We ran HSE06 hybrid DFT on O₇PbTi₃ (space group P2₁/m, monoclinic) and found that its modulus of elasticity (HSE06) is 190 GPa, its shear modulus (HSE06) is 74 GPa, its K_HSE06 is 149 GPa and its characteristic acoustic impedance is 37.77 MRayl.

When tetragonal O₄SrW is calculated with HSE06 hybrid DFT, the modulus of elasticity (HSE06) is 87 GPa, the shear modulus (HSE06) is 34 GPa and the incompressibility is 67.7 GPa. As measured, it has a bulk modulus of 64 GPa.

When Bi4Mn3ScO12 (space group C2) is calculated with HSE06 hybrid DFT, the modulus of elasticity (HSE06) is 145 GPa, the G-modulus is 59 GPa, the incompressibility is 88 GPa, the smallest directional shear modulus is 42.2 GPa and the minimum of the anisotropic Poisson's ratio is 0.055.

When Gd₂Ni₂O₅ (space group P4/mmm, tetragonal) is calculated with HSE06 hybrid DFT, the modulus of elasticity (HSE06) is 137 GPa, the shear modulus (HSE06) is 51 GPa and the incompressibility is 148.6 GPa.

We ran HSE06 hybrid DFT on Ca5MnO6 (space group C2/m) and found that its modulus of elasticity (HSE06) is 185 GPa, its G-modulus is 74 GPa, its incompressibility is 120 GPa, its smallest directional shear modulus is 63.7 GPa and its universal anisotropy index is 0.060.

When BO₃Y (space group Cmcm, orthorhombic) is calculated with HSE06 hybrid DFT, the modulus of elasticity (HSE06) is 258 GPa, the G-modulus is 102.7 GPa and the incompressibility is 175 GPa. When BO3Y (monoclinic pseudo-vaterite, C2/c) is measured, the bulk modulus is 164 GPa (high-pressure powder XRD).

We ran HSE06 hybrid DFT on O₃ScV (space group Ibca, orthorhombic) and found that its modulus of elasticity (HSE06) is 236 GPa, its G-modulus is 90.5 GPa, its K_HSE06 is 198 GPa and its Poisson ratio of the polycrystal is 0.302.

We ran HSE06 hybrid DFT on double perovskite La₂NaO₆Os and found that its modulus of elasticity (HSE06) is 143 GPa, its G-modulus is 55 GPa, its incompressibility is 113.6 GPa and its smallest directional shear modulus is 37.9 GPa.

When tetragonal zircon BiO₄V is calculated with HSE06 hybrid DFT, the modulus of elasticity (HSE06) is 106 GPa, the shear modulus (HSE06) is 39 GPa and the incompressibility is 122 GPa. In experiments on BiO4V (C2/c), the bulk modulus is 150 GPa.

When Y2Si2O7 (space group P21/m) is calculated with HSE06 hybrid DFT, the modulus of elasticity (HSE06) is 161 GPa, the G-modulus is 63.5 GPa and the incompressibility is 114 GPa. When Y2Si2O7 (C2/m) is measured, the shear modulus is 65 GPa. When Y2Si2O7 (beta (type C), C2/m) is measured, the Young's modulus is 188 GPa (ceramic, 300 K, nanoindentation). When Y2Si2O7 (γ, P21/c) is measured, the bulk modulus is 112 GPa (ceramic).

When Magnéli phase O₉V₅ (space group P1̄, triclinic) is calculated with HSE06 hybrid DFT, the modulus of elasticity (HSE06) is 246 GPa, the shear modulus (HSE06) is 95 GPa and the incompressibility is 193.3 GPa.